Sr4ZnCdSi4O2S12 [#81] was studied in r²SCAN, where its electron effective mass equals 0.40 m_e.
Na2TlInBr4 (sodium thallium indium bromide) [#10] (P2/m configuration, 46% heteroatomic pairs) was studied in PET-MAD-S 1.6 (machine-learned potential), where its cell volume per atom equals 31.3 A^3/atom.
MgSn2O3 (magnesium tin oxide) [#12] (-1% equibiaxial strain in (001)) was studied in HSE06+D3, where its calculated minimum direct energy gap equals 2.697 eV, its directional harmonic mean hole mass ⟨1/m_h*⟩⁻¹ equals 1.042 m_e, its elastic strain energy equals 1.915 meV/atom and its direction-averaged in-plane stress σ_ip (positive for tension) equals -1.640 GPa.
Within HSE06, GaAl4As5 (gallium aluminum arsenide) [#119] is found to have a calculated minimum direct energy gap of 2.156 eV, a Hill shear modulus of 45.48 GPa, an isotropic Young's modulus in the Voigt–Reuss–Hill (VRH) scheme of 113.6 GPa, a polycrystalline Poisson's ratio ν (Hill average) of 0.249, a Vickers hardness predicted by an empirical model of 6.867 GPa and a longitudinal wave speed c_L in a polycrystal of 5.825 km/s.
BaMnCO3F2 [#176] (ferromagnetic) was studied in GGA-PBEsol, where its cell volume per atom equals 12.6 A^3/atom. Experiment gives BaMnCO3F2 (P63/m) a volume of 12.95 Å³/atom (diffraction).
Within GGA-PBEsol, In2Al5P5N2 [#160] is found to have a formation enthalpy of -0.40 eV per atom.
Cl (chlorine) [#61] was studied in r²SCAN+D3(BJ), where its cell volume per atom equals 27.4 A^3/atom. Experimentally, Cl (Cmce) has a volume of 27.89 Å³/atom (55 K, diffraction).
Within r²SCAN+rVV10, TiPdTe4 [Cm] is found to have a calculated band gap of 0.00 eV.
CoNi3 intermetallic [#59] was studied in OFR2, where its near-Fermi-level density of states (DOS, window half-width ≈ 0.2 eV) equals 1.253 states/eV per atom, its spin polarisation near the Fermi level equals -75.37 % and its maximum spin magnetic moment on a single atom equals 1.826 μB. In the lab, CoNi3 (alloy, Fm-3m) shows an ordered moment of 1.9 μB (for Co, neutron diffuse scattering).
Mn4Sb2AsP [P-3m1] was studied in SevenNet-0 (machine-learned potential) (remark: without LO-TO splitting), where its highest-frequency Γ mode without LO–TO splitting equals 309 cm^-1.
Zr6WSb2 [P-62m] was studied in PET-OMat-S (machine-learned potential), where its cell volume per atom equals 22.2 A^3/atom.
Within r²SCAN, Pb2Sn2HgS5 [Cm] (+1.5% biaxial strain in the (001) plane, other dimensions held) is found to have an electron effective mass of 0.34 m_e.
Ti2VMo2 intermetallic [#166] was studied in r²SCAN, where its calculated band gap equals 0.00 eV.
Na2ScAsSe2S2 [#10] (fixed Na2ScSbSe2S2 cell) was studied in HSE06, where its calculated band gap equals 1.70 eV.
Within r²SCAN, LiAlS2 [R3m] is found to have a calculated band gap of 2.82 eV.
CrSBr (chromium sulfide bromide) [#12] was studied in rVV10, where its directional harmonic mean hole mass ⟨1/m_h*⟩⁻¹ equals 1.965 m_e and its maximum spin magnetic moment on a single atom equals 2.833 μB. In experiments on CrSBr (orthorhombic FeOCl-type, Pmmn), the ordered moment is 3.09 μB (for Cr, 1.8 K, neutron powder diffraction).
Cr2TaMoC4 [P2/m] was studied in MACE-MPA-0 (machine-learned potential), where its incompressibility equals 284 GPa.
Ta5Hf2 intermetallic [#139] was studied in GGA-PBEsol, where its cell volume per atom equals 18.7 A^3/atom.
In2Ga4Te5Se [#8] was studied in rev-vdW-DF2, where its electron effective mass equals 0.12 m_e.
Within r²SCAN, AuIn2AsS2 [#119] is found to have a density ρ of 6.124 g/cm3, an average nearest-neighbour interatomic distance of 2.536 angstrom, a lattice constant a of 4.194 angstrom, a lattice parameter c of 17.44 angstrom and an average distance from the Au site to its 4 nearest neighbors of 2.513 angstrom.
Within rVV10, C4H4Cl2HgN2 [C2/c] is found to have a cell volume per atom of 13.2 A^3/atom.
Within WC, MgHgSn2As4 [I-4] is found to have an incompressibility of 53 GPa.
Within GGA-PBEsol, MgTl2CdF6 (magnesium thallium cadmium fluoride) [#123] (remark: without LO-TO splitting) is found to have a highest-frequency Γ mode without LO–TO splitting of 512 cm^-1.
Within OFR2, Ca4SbS2Cl [I4/mmm] is found to have a directional harmonic mean hole mass ⟨1/m_h*⟩⁻¹ of 0.437 m_e.